First-principles data

## cubic boron antimonide, (1 1 0)-oriented surface, 5.5 Å film
r2SCAN+D3(BJ) results
theoretical E_gap: 0.00 eV

## HfZrO4 (I41/a), neutral Hf vacancy, 24-atom cell, from the pure elements
vdW-DF-cx results
remark: doubtful: it includes the strain energy of another functional's geometry
ΔE_f: 17.41 eV

## 2H-zinc sulfide, (10-10)-oriented surface, 16.4 Å film
DFT-PBEsol results
VBM depth below vacuum: 5.97 eV
lab value: ZnS (phase not stated): ionisation energy 7.5 eV (photothreshold)

## Hf2CuAl3 (Cm)
DFT-PBEsol results
shortest nearest-neighbor distance: 2.427 angstrom

## iron, slab cut parallel to the (110) plane, about 10 Å thick, with Ru for the outermost Fe
DFT-PBEsol results
magnetic moment per atom: 1.49 μ_B/atom

## ordered In0.5Al0.5N (P3m1, No. 156), (11-20)-oriented surface, 5.0 Å film
HSE06@PBE results
VBM depth below vacuum: 5.93 eV

## GaBP2 (R3m, No. 160), (11-20)-oriented surface, 3.5 Å film
DFT (LDA) results
theoretical minimum direct band gap: 1.510 eV

## Ge3SSeTe (P3m1, No. 156), 2D sheet, 2 layers
r2SCAN+rVV10 results
remark: doubtful
vacuum work function: 5.86 eV

## GeSi2C2Sn (Cm)
DFT-PBEsol results
formation energy: 0.40 eV/atom

## CoNiSi4 (cobalt nickel silicide) (P4/mmm, No. 123)
DFT-PBE results
atomic volume: 13.0 Å3/atom

## Hf2Sn2Se3S5 (Cm, No. 8), 2D sheet, 2 layers
PBE+D3(BJ) results
cleavage energy: 0.38 J m⁻²

## MnSb2Se4 (P-1, No. 2), neutral missing Se atom (site 4 of 4), 28-atom cell, from the pure elements
optB86b-vdW results
remark: not the ground state; doubtful: it includes the strain energy of another functional's geometry
ΔE_f: 1.91 eV

## NbSnPtSe4S2, 2D sheet
DFT (LDA) results
remark: doubtful
vacuum work function: 4.94 eV

## hcp Au (P63/mmc), (0001) surface, 4.8 Å film
DFT-PBEsol results
vacuum work function: 5.54 eV
lab value: Au (Fm-3m): work function 5.1 eV (photoelectric)

## C49 hafnium digermanide, (0 0 1)-oriented surface, 7.5 Å film
DFT-PBEsol results
remark: doubtful
DOS within ~0.2 eV of E_F: 0.361 states/eV per atom

## V3Sb2 (vanadium antimonide) (R-3m, No. 166)
optB86b-vdW results
remark: doubtful: it includes the strain energy of another functional's geometry
formation energy: -0.15 eV/atom

## Cs3SbAsI9 (P3m1, No. 156)
PET-OMat-S (machine-learned potential) results
transverse sound velocity v_t of the polycrystalline aggregate: 0.967 km/s
θ_D from elastic constants: 88.30 K

## GaAl3As4 (P-3m1), (11-20) surface, 3.7 Å film
DFT-PBEsol results
vacuum work function: 5.53 eV

## Al3P2As (Imm2, No. 44), Cd-on-Al substitution (next to 2 As and 2 P), 1 in 15
DFT-PBEsol results
ΔE_sub: 1.84 eV

## Cd4SO3 (P-43m, No. 215)
SevenNet-l3i5 (machine-learned potential) results
G_Hill: 17.17 GPa
Hill-averaged Young's modulus: 47.99 GPa
maximum zone-centre phonon frequency ω_max of the modelled cell: 388.2 cm^-1
mixing enthalpy with respect to F-43m CdO and F-43m CdS: 46.98 meV/atom
Voigt-Reuss-Hill Poisson ratio ν_VRH: 0.398
speed of sound (longitudinal, polycrystalline): 4.178 km/s

## Cd2Sn2SSe3 (R3m), neutral Cd vacancy (next to 3 S and 3 Se), 32-atom cell
DFT (LDA) results
average outward displacement of the defect's nearest neighbors: 0.150 angstrom
maximum host-atom displacement Δr_max: 0.200 angstrom

## PdPb2 intermetallic (I4/mcm, No. 140), Cu-on-Pd substitution, 1 in 8
DFT (r2SCAN) results
DOS within ~0.4 eV of E_F: 0.442 states/eV per atom

## Fe2PtNi9 intermetallic (P-3m1, No. 164)
PW91 results
DOS within ~0.4 eV of E_F: 1.031 states/eV per atom
spin polarization near the Fermi level: -59.74 %
maximum atom-resolved spin moment: 2.924 Bohr magnetons

## scheelite-type PbWO4 (I41/a)
DFT (r2SCAN) results
atomic volume: 15.1 Å3/atom
lab value: volume 14.91 Å³/atom (1 K, diffraction)